DFT results

fluorite-type CoSi2 (Fm-3m)
functional: r2SCAN+rVV10+SOC
density of states within about 0.4 eV of the Fermi level: 0.331 states/eV per atom

NbH, slab cut parallel to the (001) plane, about 8 Å thick, with Cl for the outermost H
functional: optB88-vdW
density of states within about 0.2 eV of the Fermi level: 1.077 states/eV per atom

ordered InSe0.75S0.25 (Pmn21)
functional: PBE+D3(BJ)
lattice constant a: 3.995 Å
lattice constant b: 6.914 Å
lattice constant c: 16.66 Å
density: 5.257 g/cm³
mean distance to the nearest neighbour: 2.615 Å
mean spacing of the layers: 8.328 Å

Y2Sc2InGaN6 (C2)
functional: DFT (PBEsol)
mean distance from In to its 6 nearest neighbours: 2.368 Å
mean distance from Ga to its 6 nearest neighbours: 2.280 Å

CeNi2B2C (I4/mmm), (100) surface, 3.6 Å film
functional: PET-OMat-S (machine-learned potential)
surface energy: 1.88 J/m²

CoPt3Ni2 (P4/mmm), (110) surface, 7.5 Å film
functional: DFT (PBEsol)
density of states within about 0.2 eV of the Fermi level: 1.401 states/eV per atom
spin polarisation near the Fermi level: -48.56 %
largest spin moment on one atom: 1.976 μB

MoSSe (P-3m1), sheet, 2 layers
functional: r2SCAN+rVV10
ionization energy: 5.99 eV

Heusler MnAu2Al, (110) surface, 4.5 Å film
functional: DFT-LDA
work function: 4.72 eV

Ag2Al3 (C2/m), (001) surface, 5.0 Å film
functional: DFT (PBE)
work function: 4.25 eV

GaAlP2 (R3m), neutral Ga-on-Al antisite, 28-atom cell, from the pure elements
functional: r2SCAN+rVV10
formation energy: 0.13 eV

ordered CdS0.5Se0.5 (P4/nmm), (100) surface, 4.0 Å film
functional: r2SCAN meta-GGA
ionization energy: 5.39 eV

ordered Cd0.5Zn0.5Cl2 (C2/m), 2D sheet, 2 layers
functional: PBE+D3(BJ)
ionization energy: 7.82 eV

Li2BiNbO6 (R3)
functional: MACE-MPA-0 (machine-learned potential)
formation energy: -1.98 eV per atom

AgCuCd (Imma)
functional: DFT (PBEsol)
lattice constant a: 4.983 Å
lattice constant b: 5.497 Å
lattice constant c: 7.178 Å
density: 9.591 g/cm³
mean distance to the nearest neighbour: 2.665 Å
mean distance from Cd to its 16 nearest neighbours: 3.076 Å

In2Ga2AlP4As (Cm)
functional: GFN1-xTB (tight binding)
bulk modulus: 69 GPa

PdCoO2 delafossite, (11-20) surface, 5.6 Å film
functional: r2SCAN meta-GGA
work function: 4.81 eV
experiment: PdCoO2 (R-3m): work function 7.8 eV (single crystal, (0001) face, scanning tunnelling microscopy)

Bi3Sb3SeS2Te6 (Cm)
functional: PBE+D3(BJ)
mean distance from Se to its 6 nearest neighbours: 3.006 Å
mean distance from S to its 6 nearest neighbours: 2.962 Å

GaBP2 (P3m1), (11-20) surface, 3.5 Å film
functional: DFT (PBEsol)
surface energy: 0.56 J/m²

2H-MoTe2, neutral Mo-on-Te antisite defect (Mo_Te), under -2% of biaxial strain in the (0001) plane, 24-atom cell
functional: rev-vdW-DF2
mean outward shift of the defect site's first shell of neighbours: -0.148 Å
largest shift of a host atom: 0.149 Å

RuAg2 (Fm-3m), (111) surface, 10.8 Å film
functional: DFT (PBEsol)
work function: 4.92 eV

NaTiO2 (R3m)
functional: r2SCAN meta-GGA
density of states within about 0.4 eV of the Fermi level: 0.482 states/eV per atom

RuNiAl2 (P4/mmm)
functional: DFT (PBEsol)
density of states within about 0.2 eV of the Fermi level: 0.351 states/eV per atom
mean Fermi velocity: 5.318 10⁵ m/s
shear modulus (Hill average): 108.7 GPa
Young's modulus (Hill average): 274.4 GPa
elastic constant C11: 303.2 GPa
elastic constant C12: 141.2 GPa

Te, slab cut parallel to the (0001) plane, about 12 Å thick, with S for the outermost Te
functional: DFT (PBEsol)
remark: doubtful
density of states within about 0.2 eV of the Fermi level: 0.112 states/eV per atom

zinc-blende ZnS (F-43m)
functional: r2SCAN meta-GGA
calculated band gap: 2.72 eV
experiment: band gap 3.54 eV (β, 300 K)